With PBE+D3(BJ), we obtain for tetragonal In2GaSb3 (space group #119) an enthalpy of formation of -0.1 eV atom⁻¹.
Measurements on Ge0.25Si0.75 (diamond-type random alloy, Fd-3m) find a highest zone-centre phonon of 502 cm⁻¹ (film, 300 K, Raman scattering). With LDA, we obtain for trigonal ordered Ge0.25Si0.75 (space group #156) (remark: without LO-TO splitting) a highest optical phonon frequency at Γ of 502 1/cm.